Computed values

Task: estimate the AM05+U result for kutnohorite CaMnC$_{2}$O$_{6}$.
Answer: electron band mass 1.36 m_0

Task: estimate the r2SCAN meta-GGA result for a nanosheet of ordered MoTe$_{1.5}$S$_{0.5}$ (+4.8% in-plane biaxial strain).
Answer: lowest Γ-point phonon frequency excluding acoustic modes (imaginary reported as negative) 80.21 cm-1

Task: estimate the vdW-DF-cx result for hafnium silicon selenide (HfSiSe) (space group P4/nmm).
Answer: lowest Γ-point phonon frequency excluding acoustic modes (imaginary reported as negative) 97.78 cm-1

As measured, unstrained AgPt3 (Pm-3m) has a volume of 14.83 Å³/atom (diffraction).
Task: estimate the EAM (force field) result for L12 AgPt3 (space group Pm-3m) (-1.5% uniaxial strain along [001]).
Answer: volume 15.0 Å3/atom

Q: What does MACE-MPA-0 (machine-learned potential) give for YSc$_{2}$GaN$_{4}$ (space group P4/mmm)?
A: The formation enthalpy is -1.32 eV atom⁻¹.

Q: What does r2SCAN meta-GGA give for PbIrPAs (space group P3m1) ((0001)-plane biaxial strain: -1%)?
A: The volume is 24.7 Å3/atom.

Q: What does DFT (PBE) give for ordered Ta$_{0.4}$Nb$_{0.6}$N (space group P$\bar{6}$m2) ((0001)-plane biaxial strain: -0.75%) (remark: without LO-TO splitting)?
A: The highest Γ-point phonon frequency is 609 cm-1.

Task: estimate the DFT (PBEsol) result for A7 antimony (uniaxial strain ∥ [0001]: +2.4%) (remark: doubtful: the k-mesh, or the interpolation on it, may be too coarse).
Answer: average DOS within approximately ±0.2 eV of the Fermi level 0.086 states/eV per atom

Q: What does r2SCAN+rVV10 give for WRuSi (space group F-43m)?
A: The volume is 16.2 Å3/atom.

Task: estimate the HSE06@PBE result for ordered ZnS$_{0.75}$Te$_{0.25}$ (space group Cm) (at 6 GPa).
Answer: computed energy gap 1.94 eV

Q: What does DFT (PBEsol) give for RbLiTa$_{2}$O$_{6}$ (space group P4/mmm)?
A: The calculated density is 7.247 g/cm³, the average nearest-neighbor distance ⟨d$_{NN}$⟩ is 2.152 Å, the lattice parameter along the a axis is 5.631 Å, the lattice parameter c is 3.976 Å and the mean distance d$_{avg}$ of the 12 nearest atoms from the Rb site is 2.832 Å.

In the lab, unstrained CdF2 (Fm-3m) shows a smallest direct gap of 8.4 eV.
Task: estimate the HSE06@PBE result for fluorite cadmium fluoride ((111)-plane biaxial strain: +0.8%).
Answer: computed smallest direct gap 5.436 eV

Q: What does DFT (PBEsol) give for orthorhombic zinc monoantimonide (uniaxial strain ∥ [100]: +2%)?
A: The strain energy is 2.213 meV per atom and the uniaxial stress (tension positive) is 1.465 GPa.

Task: estimate the PBE+D3(BJ) result for BiVAs$_{2}$Cl$_{2}$ (space group Pm).
Answer: mean distance d$_{avg}$ of the 6 nearest atoms from the Bi site 3.025 Å

Q: What does DFT (PBE) give for PbSi4C5 (space group R3m)?
A: The lattice parameter along the a axis is 3.219 Å, the lattice parameter c is 39.97 Å, the calculated density is 5.272 g/cm³, the average nearest-neighbor distance ⟨d$_{NN}$⟩ is 1.913 Å, the shortest bond length from Si to its first coordination sphere is 1.836 Å and the distance from silicon to the furthest atom in its first coordination sphere is 1.958 Å.

Q: What does rev-vdW-DF2 give for LaRhSi$_{3}$ (space group I4mm)?
A: The average DOS within approximately ±0.2 eV of the Fermi level is 0.344 states/eV per atom.

Task: estimate the HSE06@PBE result for a nanosheet of CdInAlTe$_{4}$.
Answer: CBM depth below vacuum 4.04 eV

Task: estimate the LAK result for ordered InSe$_{0.5}$S$_{0.5}$ (space group P$\bar{3}$m1) (biaxially strained by -4.5% in the (0001) plane, cell otherwise fixed).
Answer: computed smallest direct gap 2.007 eV

Task: estimate the PET-OMat-S (machine-learned potential) result for Si$_{2}$CGe (space group P3m1) ((0001)-plane biaxial strain: +0.5%).
Answer: volume 15.5 Å3/atom

Q: What does DFT (PBE) give for Cd$_{3}$MnTe$_{4}$ (space group Pmm2)?
A: The largest on-site spin moment is 4.095 μB.

Q: What does DFT (PBE) give for Sr$_{2}$HfZrO$_{6}$ (space group P4/mmm) (in the unit cell of Sr$_{2}$HfTiO$_{6}$)?
A: The electron band mass is 0.47 m_0.

Q: What does rev-vdW-DF2 give for B$_{6}$N$_{5}$P (space group Cm)?
A: The formation enthalpy is -0.90 eV atom⁻¹.

Q: What does DFT (PBEsol) give for Co2Cu2Al (space group Imm2)?
A: The average DOS within approximately ±0.2 eV of the Fermi level is 0.643 states/eV per atom, the spin polarization P close to the Fermi level is -43.01 % and the largest on-site spin moment is 1.599 μB.

Q: What does SevenNet-0 (machine-learned potential) give for CuScGaC2 (space group P-4m2)?
A: The compression modulus is 147 GPa.